Computed values

monoclinic SrOsO₄ [Pc] was studied in DFT (r2SCAN), where its ρ_calc equals 7.10 g/cc, its energy above the lowest-energy combination of other phases equals 52 meV per atom and its cohesive energy equals 5.40 eV/atom. Within DFT-PBEsol, cubic Cr₃GaH [Pm3̄m] is found to have a formation energy from the elements of 0.04 eV/atom. In the lab, ThFe4P12 (Im-3) shows a volume of 13.96 Å³/atom (diffraction). filled skutterudite ThFe₄P₁₂ was studied in DFT-PBE, where its volume per atom equals 14.0 Å³/atom. Within DFT (r2SCAN), rhombohedral NaBiGa₂O₆ [R3] is found to have a ρ_calc of 6.88 g/cc, an energy above the lowest-energy combination of other phases of 85 meV per atom and a cohesive energy of 4.21 eV/atom. Within DFT (r2SCAN), cubic rubidium hexafluorogermanate is found to have a net spin moment of 0.00 μB/atom. Within DFT (r2SCAN), Ni9Bi [P4/mmm] (remark: the magnetic order is undecided) is found to have a net spin moment of 0.60 μB/atom. Within PBE linear response, mean field, cubic Ba₂ReTcO₆ [Fm3̄m] (transition: Curie) is found to have a mean-field T_C from linear-response exchange parameters of 1110 K. tetragonal CrGeO₄ [I4₁md] was studied in hybrid DFT (HSE06), where its calculated VBM–CBM gap equals 1.25 eV. tetragonal CsBrCl₃ [I4/mmm] was studied in hybrid DFT (HSE06), where its calculated VBM–CBM gap equals 2.35 eV. MgSiF6 [P312] was studied in hybrid DFT (HSE06), where its calculated minimum direct band gap equals 10.41 eV, its ρ_calc equals 3.31 g/cc and its energy above the lowest-energy combination of other phases equals 48 meV per atom. Within HSEsol, NaBaScP2 [I-4m2] is found to have a formation energy from the elements of -0.99 eV/atom. BaMg2Bi2 [P-3m1] was studied in r2SCANh, where its calculated VBM–CBM gap equals 1.43 eV. Within DFT (r2SCAN), orthorhombic MgBeH₄ [Cmcm] is found to have a net spin moment of 0.00 μB/atom. Within r2SCAN+rVV10, monoclinic MgSiO₂(OH)₂ [P2₁/c] is found to have a compression modulus of 197 GPa. triclinic HgTaI₂Br₅ [P1] was studied in hybrid DFT (HSE06), where its calculated VBM–CBM gap equals 2.61 eV. Within DFT-PBE, NdMg3 [R-3m] is found to have a compression modulus of 37 GPa.